DFT results

HSE06 run on Mg3Y in I4/mmm finished: computed band gap = 0.00 eV
PBEsol run on orthorhombic perovskite yttrium indate, +0.75% shear strain between [001] and [010] finished: static dielectric constant = 37.8; vs measured: unstrained YInO3 (P63cm): static permittivity 10 (295 K, impedance spectroscopy)
PBE0-1/3 run on rocksaline MgMoN2, +4.5% shear strain between [0001] and [11-20] finished: computed smallest direct gap = 3.471 eV
MVS run on ordered Mg0.875Hg0.125O in Pmmm finished: electron effective mass = 0.41 electron masses
r2SCAN run on Sc3In2GaN6 in P3m1, +3.38% shear strain between [1-100] and [0001] finished: mean distance to the nearest neighbour = 2.071 Å, shortest distance from In to its first shell of neighbours = 2.136 Å, longest distance from In to its first shell of neighbours = 2.188 Å
LDA run on ordered Na1.75Li0.25O in P-43m (remark: doubtful) finished: hole mass (harmonic mean over directions) = 5.056 m_e
PET-OMAD-S+D3(BJ) (machine-learned potential) run on TaS2H in R3m (remark: without LO-TO splitting) finished: highest zone-center phonon = 1533 cm⁻¹
optB86b-vdW run on Rh2O3(II)-type indium sesquioxide, +4.5% biaxial strain in the (001) plane, other dimensions held finished: computed smallest direct gap = 0.513 eV; vs measured: unstrained In2O3 (cubic, Ia-3): band gap 2.8 eV
r2SCAN run on SnSbO2I in I4mm finished: hole mass (harmonic mean over directions) = 0.876 m_e
PET-OMAD-S (machine-learned potential) run on Nb2AuB2 in Cmmm finished: volume = 12.6 Å³ per atom
r²SCAN+D3(BJ) run on LuOH in R-3m finished: volume = 11.5 Å³ per atom
PET-OMat-S (machine-learned potential) run on ZrZnIn2 in P4/mmm finished: shear modulus (Hill average) = 44.62 GPa, Young's modulus (Hill average) = 112.9 GPa, elastic constant C11 = 132.7 GPa, elastic constant C12 = 49.17 GPa, elastic constant C13 = 54.95 GPa, elastic constant C33 = 139.4 GPa
PET-OMAD-S (machine-learned potential) run on Ca3CuAl3Sn2 in P-62m finished: volume = 22.0 Å³ per atom
r2SCAN run on Sn2Pt2S7Te in Cm finished: formation energy = -0.48 eV per atom
LDA run on ZnGaAlS2O2 in C2 finished: volume = 15.7 Å³ per atom
SCAN run on CaMg3 in Fm-3m finished: formation energy = -0.04 eV per atom
r²SCAN-L run on Cr3Si-type Mo3Sn finished: volume = 16.7 Å³ per atom
SCAN+rVV10 run on CsAgPo in P4/nmm finished: computed band gap = 0.49 eV
r2SCAN run on LiAg2SO4F in P-42m finished: volume = 12.8 Å³ per atom
LDA run on V2PdAuS4 in P-3m1 (remark: doubtful: it includes the strain energy of another functional's geometry) finished: formation energy = -0.88 eV per atom
HSE06 run on ordered Si0.125Ge0.875 in P-4m2, at 4 GPa finished: change in volume = -4.617 %
PBEsol run on KHO in Cmc2_1 finished: volume = 13.2 Å³ per atom; vs measured: KHO (P21/c): volume 14.04 Å³/atom (diffraction)
vdW-DF-cx run on InBSb2 in P-4m2, +1% uniaxial strain along [100] finished: density of states within about 0.2 eV of the Fermi level = 0.110 states/eV per atom, energy relative to the unstrained cell = 0.489 meV/atom, uniaxial stress, positive in tension = 0.609 GPa
r2SCAN run on GaAlN2 in P-4m2, -0.8% biaxial strain in the (001) plane finished: lattice constant a = 3.115 Å, lattice constant c = 8.932 Å, density = 4.780 g/cm³, mean distance to the nearest neighbour = 1.908 Å, shortest distance from Ga to its first shell of neighbours = 1.939 Å, longest distance from Ga to its first shell of neighbours = 1.945 Å